Computed values

compound  space group  case  theory  remark  result  experiment
Hf3TiS8  #10  2D sheet, N = 2 layers  HSE06  -  ionisation energy 6.77 eV  -
In2BP2As  #119  (100) surface plane, thickness t = 7.6 Å  r2SCAN  -  computed E_gap 0.00 eV  -
Fe4HfMnO8  #216  -  PBE  not the ground state; doubtful: the cell and its end members may not have kept one structure  alloy formation enthalpy from the Fd-3m parent compounds Fe2HfO4 and Fe2MnO4 -22.79 meV/atom  -
PbSnSTe  #160  -  PBEsol  -  lattice parameter a 4.312 Å; cell parameter along the c axis 21.02 Å  -
IrSb3  Im-3  Si substituting for Sb, 1 in 24  PBEsol  -  computed HOMO-LUMO gap 0.000 eV  -
Cs3K9In2As6  #6  -  HSE06@PBE  -  computed E_gap 0.79 eV  -
cubic SrSnO3  Pm-3m  -  PBE  doubtful  mean clamped-ion dielectric constant 4.403; direction-averaged n(0) 2.098  -
Mo4S3Se5  #156  substitutional Nb impurity at the Mo site (Nb_Mo) (site 2 of 4), 1-in-12 replacement  HSE06  doubtful  total spin magnetic moment of the cell 0.332 μB; highest spin magnetic moment among all atomic sites 0.065 μB  -
InSbSeTe2  #160  neutral vacancy on the Te sublattice (V_Te) (next to 3 In), 35-atom host supercell, chemical potentials taken from the elemental phases  LDA  doubtful: it includes the strain energy of another functional's geometry  E_f 1.45 eV  -
TaNbC2  #12  -  PBE  -  volume 11.2 Å3/atom  -
NbSe2  #194  2D sheet, N = 3 layers  PBE+D3(BJ)  -  E_vac − EF 5.59 eV  NbSe2 (P63/mmc): work function 5.9 eV
NbW3S4Se4  #160  2D sheet, N = 2 layers  PBE+D3(BJ)  doubtful  E_vac − EF 5.21 eV  -
SnGeSSe3  Cm  sheet, 4 layers  PBE+D3(BJ)  -  avg. NN distance rNN 2.545 Å; thickness excluding van der Waals radii 20.76 Å; average spacing between neighboring layers 5.882 Å  -
rock-salt SnSe  Fm-3m  (110) surface, 12.6 Å film  SCAN  -  ionisation energy 4.52 eV  SnSe (orthorhombic (GeS-type, Pnma)): ionisation energy 4.92 eV ((100) face, XPS secondary cut-off)
TiPtSe4  #164  neutral vacancy on the Se sublattice (V_Se) (site 1 of 4), 36-atom host supercell, chemical potentials taken from the elemental phases  PBE+D3(BJ)  -  E_f 2.34 eV  -
TaMoSe4  #8  2D sheet, 1-layer  PBE  -  total density of states (TDOS) at EF 0.548 states/eV per atom  -
ThAu2Al2  P4/nmm  -  LDA  -  DOS within ~0.4 eV of EF 0.450 states/eV per atom  -
2H-WS2  P63/mmc  sheet, 4 layers  PBE0@PBE  -  computed smallest direct gap 2.982 eV  WS2 (P63/mmc): smallest direct gap 1.97 eV (roughly, as the A exciton's energy, at an unstated temperature, by spectroscopic ellipsometry, on exfoliated multilayer flakes)
KCl  -  (001) surface plane, thickness t = 15.6 Å  PBEsol  -  surface energy per unit area 0.13 J m⁻²  surface energy 0.11 J/m² ((001) face, extrapolated to 0 K, cleavage or contact angle)
wurtzite InP  -  (11-20) surface plane, thickness t = 10.4 Å  PBEsol+D3  -  computed smallest direct gap 1.242 eV  InP (P63mc): band gap 1.42 eV (nanostructure, 300 K, photoluminescence)
As2Se3  -  2D sheet  r2SCAN  -  ionisation energy 5.74 eV  -
L10 PtZn  #123  (110) surface plane, thickness t = 12.2 Å  PBE  -  surface energy per unit area 1.51 J m⁻²  -
rutile TiO2  -  (001) surface plane, thickness t = 4.4 Å  PBE  -  electron affinity χ 4.06 eV  TiO2 (rutile, P42/mnm): electron affinity 3.9 eV (approximate)
c-BN  -  (110) surface plane, thickness t = 3.8 Å  HSE06@PBE  -  computed E_gap 1.93 eV  bulk BN (cubic (zincblende), F-43m): band gap 6.0 eV (indirect)